Calculated properties

B3LYP gives V3BiPb3O12 (Cc) a lattice parameter along the a axis of 11.048 Å, a lattice parameter b of 15.637 Å, a c of 9.548 Å and an interaxial angle β of 125.33 °.
vdW-DF-cx predicts that ceria (CeO2) (Fm-3m) has a lattice parameter along the a axis of 5.419 Å. Experiment gives it a = 5.412 Å (cubic).
AM05 predicts that ZnGdCsTe3 (Cmcm) has a lattice parameter along the a axis of 4.397 Å, a lattice parameter b of 17.182 Å and a c of 11.653 Å. As measured, it has a = 4.416, b = 16.715, c = 11.699 Å (153 K, X-ray diffraction, on the paper's own axes).
HSEsol predicts that scheelite-type SrMoO4 (I41/a) has a lattice parameter along the a axis of 5.362 Å and a c of 11.837 Å. Measurements on it find a = 5.396, c = 12.025 Å.
r2SCAN meta-GGA gives jadarite (LiNaHSiB3O8) a lattice parameter along the a axis of 6.740 Å, a lattice parameter b of 13.810 Å, a c of 7.669 Å and an interaxial angle β of 124.19 °.
optB88-vdW gives B2 PtSc (Pm-3m) a lattice parameter along the a axis of 3.294 Å. In experiments on it, a = 3.27 Å (diffraction).
r2SCAN+D3 predicts that spinel-type K2ZnC4N4 has a lattice parameter along the a axis of 12.433 Å. In the lab, K2ZnC4N4 (Fd-3m) shows a = 12.54 Å (spinel).
HSE06 hybrid DFT gives LuLiF4 (I41/a) a lattice parameter along the a axis of 5.139 Å and a c of 10.572 Å. In the lab, it shows a = 5.13, c = 10.55 Å.
r2SCAN0 gives CuCdSe2O6 (P21/c) a lattice parameter along the a axis of 7.459 Å, a lattice parameter b of 10.405 Å, a c of 7.282 Å and an interaxial angle β of 94.16 °.
vdW-DF-cx gives MnBaF4 (Cmc21) a lattice parameter along the a axis of 4.248 Å, a lattice parameter b of 15.044 Å and a c of 5.917 Å. When it is measured, a = 4.22, b = 15.1, c = 6 Å (255 K, diffraction, on the paper's own axes).
MS2 predicts that Pd3P2S8 (P-3m1) has a lattice parameter along the a axis of 7.008 Å and a c of 7.398 Å. Measurements on it find a = 6.836, c = 7.239 Å (diffraction).
HSEsol predicts that AlCr2C MAX phase has a lattice parameter along the a axis of 2.841 Å and a c of 12.776 Å. As measured, it has a = 2.86, c = 12.82 Å (H phase).
GGA-PBEsol predicts that half-Heusler SnNiHf has a lattice parameter along the a axis of 6.038 Å. Measurements on it find a = 6.08 Å (half-Heusler, synchrotron powder XRD).
revPBE+D3 predicts that CaGa2O4 (Pna21) has a lattice parameter along the a axis of 10.399 Å, a lattice parameter b of 7.739 Å and a c of 9.179 Å. As measured, it has a = 10.189, b = 7.725, c = 9.032 Å (diffraction, on the paper's own axes).
r2SCANh gives rhombohedral Sb2Te3 (R-3m) a lattice parameter along the a axis of 4.284 Å and a c of 32.202 Å. As measured, it has a = 4.26 Å (rhombohedral tetradymite type).
BEEF-vdW predicts that α-MnSO4 has a lattice parameter along the a axis of 5.364 Å, a lattice parameter b of 8.194 Å and a c of 6.951 Å. Measurements on it find a = 5.267, b = 8.046, c = 6.848 Å (diffraction, on the paper's own axes).
HSE06 hybrid DFT gives HfAu2 (I4/mmm) a lattice parameter along the a axis of 3.586 Å and a c of 8.539 Å. Experimentally, HfAu2 (I4/mmm) has a = 3.52 Å (MoSi2 type).
GGA-PBE gives RbAuCl4 (C2/c) a lattice parameter along the a axis of 12.718 Å, a lattice parameter b of 6.071 Å, a c of 10.412 Å and an interaxial angle β of 102.04 °. Experimentally, it has b = 5.902 Å (crystal structure determination, on the paper's own axes).
rVV10 gives tetragonal PdS a lattice parameter along the a axis of 6.570 Å and a c of 6.726 Å. Experimentally, it has a = 6.429, c = 6.611 Å (tetragonal, single crystal, X-ray diffraction).
revTPSS predicts that Pb3Bi(PO4)3 (Cc) has a lattice parameter along the a axis of 10.449 Å, a lattice parameter b of 14.748 Å, a c of 9.037 Å and an interaxial angle β of 125.26 °.
rev-vdW-DF2 gives Heusler SnZrNi2 a lattice parameter along the a axis of 6.277 Å. Experiment gives SnZrNi2 (Fm-3m) a = 6.266 Å (diffraction).
vdW-DF2 gives LiClO4 (Pnma) a lattice parameter along the a axis of 8.793 Å, a lattice parameter b of 6.889 Å and a c of 4.901 Å. Measurements on it find a = 8.645, b = 6.851, c = 4.825 Å (173 K, diffraction, on the paper's own axes).
revPBE predicts that AuI (P42/ncm) (remark: it relaxed far from the starting structure) has a lattice parameter along the a axis of 5.615 Å and a c of 16.131 Å. Measurements on it find a = 4.355, c = 13.709 Å (295 K, synchrotron powder XRD).
BEEF-vdW predicts that hydroxyl topaz (Al2SiO6H2) (Pnma) has a lattice parameter along the a axis of 9.053 Å, a lattice parameter b of 8.650 Å and a c of 4.724 Å.